Calculated properties

Task: estimate the DFT-LDA result for GaSb (Pa-3) (remark: doubtful: it includes the strain energy of another functional's geometry).
Answer: E_form -0.04 eV/atom
Measurements on GaSb (F-43m) find a formation enthalpy of -41.9 kJ/mol.

Task: estimate the RPA@r2SCAN result for Ta3B4 (tantalum boride) (Immm, orthorhombic).
Answer: E_form -0.81 eV/atom

Q: What does PET-OMAD-S (machine-learned potential) give for Nb2CN (Cmc2_1, orthorhombic)?
A: The E_form is -0.85 eV/atom.

Q: What does GGA-PBEsol give for MgCd2Zn3O6 (magnesium cadmium zinc oxide) (R3, rhombohedral)?
A: The E_form is -1.49 eV/atom.